DFT results

With GGA-PBEsol, we obtain for cubic NbGaBa2O6 (space group Fm-3m, #225) (-3% isotropic strain within the (111) plane) an average volume per atom of 12.4 Å^3/atom.

With GGA-PBEsol, we obtain for rhombohedral Al5P2As2N (space group R3m, #160) an average volume per atom of 19.2 Å^3/atom.

With HSE, we obtain for tetragonal AuLa2Ba (space group P4mm, #99) an average volume per atom of 37.1 Å^3/atom.

With HSE, we obtain for VRuIr6 (space group P4/mmm) an average volume per atom of 13.7 Å^3/atom.

With r²SCAN, we obtain for tetragonal InCuSn2 (space group P4/mmm, #123) an average volume per atom of 22.7 Å^3/atom.

With PET-OMat-S (machine-learned potential), we obtain for orthorhombic Cu4NiCo5La2 (space group Cmmm, #65) an average volume per atom of 14.9 Å^3/atom.

Calculations on trigonal Zn3BeSe3Te (space group P3m1, #156) with PET-MAD-S 1.6 (machine-learned potential) yield an average volume per atom of 22.8 Å^3/atom.

With LDA, we obtain for orthorhombic ScCa2Se3 (space group Immm, #71) an average volume per atom of 22.3 Å^3/atom.

Calculations on tetragonal CdMgSe2 (space group P4/mmm, #123) with HSEsol yield an average volume per atom of 21.3 Å^3/atom.

With r²SCAN, we obtain for MgZn2Se3 (space group P31m) an average volume per atom of 23.9 Å^3/atom.

With r²SCAN, we obtain for hexagonal GaAl (space group P-6m2, #187) an average volume per atom of 16.7 Å^3/atom.

With HISS, we obtain for trigonal Hg2Zn2SeTe3 (space group P3m1, #156) (-2.4% isotropic strain within the (10-10) plane) an average volume per atom of 29.3 Å^3/atom.

Calculations on tetragonal Al6IrAgNi2Pt2 (space group I4mm, #107) with PET-OMat-S (machine-learned potential) yield an average volume per atom of 13.9 Å^3/atom.

With PET-MAD-S 1.6 (machine-learned potential), we obtain for orthorhombic Ti2NbHfC4 (space group Cmmm, #65) an average volume per atom of 11.1 Å^3/atom.

With LDA, we obtain for cubic AlWSr2O6 (space group Fm-3m, #225) an average volume per atom of 11.2 Å^3/atom.

With CAM-B3LYP, we obtain for trigonal Al2Ga3BAs6 (space group P3m1, #156) (+0.8% isotropic strain within the (0001) plane) an average volume per atom of 21.6 Å^3/atom.

Calculations on trigonal SnGe3Pb8 (space group P3m1, #156) with r²SCAN yield an average volume per atom of 36.3 Å^3/atom.

Calculations on tetragonal MoCs2Cl4Br2 (space group I4/mmm, #139) with HISS yield an average volume per atom of 33.6 Å^3/atom.

Calculations on Tl2Ga2STe3 (space group P3m1) with LDA yield an average volume per atom of 30.0 Å^3/atom.

Experiment gives Mg3BN3 (P63/mmc) at ambient pressure a volume of 12.46 Å³/atom (diffraction). With B1WC, we obtain for tetragonal Mg3BN3 (space group P4/mmm, #123) (at 15 gigapascals) an average volume per atom of 9.5 Å^3/atom.

Calculations on hexagonal Zn3Ni2PtZr3 (space group P-62m, #189) with AM05 yield an average volume per atom of 15.6 Å^3/atom.

With rVV10, we obtain for tetragonal VCu2S4 (space group P-42m, #111) an average volume per atom of 21.0 Å^3/atom.

Calculations on orthorhombic ZnGaAg2Sr (space group Imm2, #44) with GGA-PBEsol yield an average volume per atom of 21.3 Å^3/atom.

With PET-OMat-S (machine-learned potential), we obtain for MoV (space group Pm-3m) an average volume per atom of 14.5 Å^3/atom.

Calculations on orthorhombic PdO2F (space group C222_1, #20) with vdW-DF-C09 yield an average volume per atom of 11.2 Å^3/atom.

Calculations on RbK2H2F (space group I4/mmm) (+0.75% biaxial strain in the (001) plane) with GGA-PBEsol yield an average volume per atom of 22.2 Å^3/atom.

With r²SCAN+SOC, we obtain for tetragonal AlCaBa2 (space group P4/mmm, #123) an average volume per atom of 44.8 Å^3/atom.

With LDA, we obtain for monoclinic MgSbSe2Br (space group C2/m, #12) an average volume per atom of 24.9 Å^3/atom.

Calculations on orthorhombic In2PbBaN2 (space group Imma, #74) with r²SCAN yield an average volume per atom of 22.4 Å^3/atom.

With HSE03, we obtain for cubic Ni4PtZr (space group F-43m, #216) (at 5 gigapascals) an average volume per atom of 12.4 Å^3/atom.

With LDA, we obtain for orthorhombic PdPt5Ge2Si (space group Amm2, #38) an average volume per atom of 14.7 Å^3/atom.

With GAM, we obtain for cubic AlGaCuNi (space group F-43m, #216) an average volume per atom of 12.8 Å^3/atom.